Computed values

With PBE+D3(BJ), we obtain for a neutral H interstitial in BaSrBiCl in P4/mmm (32-atom cell, from the pure elements) (remark: doubtful: it includes the strain energy of another functional's geometry) a defect formation energy of -0.34 eV.
Calculations on a free-standing 2D crystal of alpha-PbO in P4/nmm (number of layers: 3) with r2SCAN+rVV10 yield an electron affinity (EA) of 2.41 eV.
Calculations on a nitrogen dopant on a carbon site (site 2 of 2) in 4H-SiC (substitution level 1/16) with vdW-DF-C09 (remark: doubtful) yield a total magnetization of the cell of 0.180 μB and a maximum site-projected spin moment of 0.024 μB.
With DFT (LDA), we obtain for the (010) surface plane of Bi₃SbSeTe₅ in Cm (6.5 Å thick film) (remark: doubtful: the cells may differ in a second way, such as a distortion that only some of them made, so their differences needn't come from the stated change) an E_surf of 0.56 J m⁻².
Calculations on the (0001) surface plane of Fe₂O₃ in R3̄c (8.8 Å thick film) with DFT (PBEsol) yield an E_surf of 1.46 J m⁻². In experiments on Fe2O3 (haematite, R-3c), the mean surface energy is 1.357 J/m² (surface free energy in vacuo).
With SCAN, we obtain for a free-standing 2D crystal of graphite (C) in P6₃/mmc (number of layers: 4) a calculated bandgap of 0.00 eV. In the lab, C (P63/mmc) shows a band gap of 0.0 eV (film, 1 layer, electrical transport in field-effect transistors).
With PET-MAD-S 1.6 (machine-learned potential), we obtain for AlInB₄N₆ in Cm a Hill shear modulus of 108.9 GPa, an aggregate Young's modulus Y (VRH) of 262.4 GPa and a maximum zone-centre phonon frequency ω_max of the modelled cell of 1472 1/cm.
Calculations on the (010) surface of Nb2AsP in Imm2 (6.9 Å film) with DFT (PBEsol) yield a calculated bandgap of 0.00 eV.
Calculations on an aluminum dopant on a silicon site in Mg₂SnSiN₄ in C2 (substitution level 1/4) with DFT (PBEsol) yield a ΔE_sub of 2.26 eV.
With HSEsol, we obtain for the (112̄0) surface plane of Ga₂AsSb in P3m1 (8.4 Å thick film) a calculated minimum direct energy gap of 1.670 eV. In the lab, bulk GaAs0.5Sb0.5 (alloy, F-43m) shows a band gap of 0.81 eV.
Calculations on Sb substituting for Ge (next to 2 Ge and 6 Pt) in Pt8Ge3Si5 in Pm (1 in 6) with DFT (r2SCAN) yield a density of electronic states g(E) within roughly 0.4 eV on either side of the Fermi level of 0.274 states/eV per atom.
With DFT (LDA), we obtain for a neutral niobium monovacancy (next to 6 Br) in NbPBr in P6̄m2 (24-atom supercell at -0.75% equibiaxial strain parallel to (0001), pure elements as reservoirs) (remark: doubtful: it includes the strain energy of another functional's geometry) a defect formation energy of 0.83 eV.
Calculations on the (100) surface plane of γ-TiCu in P4/nmm (6.3 Å thick film) with EAM (force field) yield an E_surf of 1.69 J m⁻².
With DFT (LDA), we obtain for the (001) surface plane of HfCuGe in I4/mmm (6.7 Å thick film) a calculated bandgap of 0.00 eV.
With DFT (r2SCAN), we obtain for a phosphorus dopant on a germanium site (site 1 of 3) in Ge₃Si in P6̄m2 (substitution level 1/24) a cell length a of 3.950 Å, a cell length c of 12.97 Å, an average distance from the dopant site to its 4 nearest neighbors of 2.388 Å and a volume change per atom of -0.590 %.
Calculations on the (11-20) surface of LuThAl6 in P-6m2 (9.4 Å film) with DFT (PBEsol) yield an E_surf of 1.48 J m⁻².